{"compound": "Ni5Ga4Al", "space_group": "P4/mmm, No. 123", "method": "r²SCAN", "formation energy per atom [eV per atom]": -0.42}
{"compound": "IrCu4Zn4", "space_group": "I4/mmm, No. 139", "method": "r²SCAN", "n(Ir 5d) per atom summed over filled states": 8.6, "Ir 5d-band center vs. EF (occupied states) [eV]": -2.77, "n(Cu 3d) per atom summed over filled states": 9.8, "Cu 3d-band center vs. EF (occupied states) [eV]": -3.35, "n(Zn 3d) per atom summed over filled states": 10, "Zn 3d-band center vs. EF (occupied states) [eV]": -7.85}
{"compound": "LiCaAcSe3", "space_group": "P21/m, No. 11", "method": "r2SCAN+rVV10", "E(VB) − E(VB−1) [eV]": 0.18}
{"compound": "Bi2CuSbS5", "space_group": "Cmc21, No. 36", "method": "r²SCAN", "band center ε_5s − E_VBM of occupied Sb states [eV]": -8.52, "n(Sb 5p) per atom summed over filled states": 2.4, "n(S 3p) per atom summed over filled states": 4.7, "band center ε_3p − E_VBM of occupied S states [eV]": -3.19}
{"compound": "KLaPuBr6", "space_group": "P-31c, No. 163", "method": "r2SCAN+rVV10", "electron effective mass [m_e]": 30.00}
{"compound": "Ca2PaNpO8", "space_group": "P2/m, No. 10", "method": "r²SCAN", "me*[100] [m_e]": 1.4}
{"compound": "La6CoNiIn2", "space_group": "P-1, No. 2", "method": "r²SCAN", "n(La 5d) per atom summed over filled states": 2.2, "La 5d-band center vs. EF (occupied states) [eV]": -1.61, "n(La 4f) per atom summed over filled states": 0.2, "La 4f-band center vs. EF (occupied states) [eV]": -1.40, "n(Co 3d) per atom summed over filled states": 7.9, "Co 3d-band center vs. EF (occupied states) [eV]": -2.25}
{"compound": "CuC10N2H6I4Cl2", "space_group": "P-1, No. 2", "method": "r2SCAN+rVV10", "V/N [Å^3/atom]": 17.4, "measured": "volume = 18.06 Å³/atom (293 K, diffraction)"}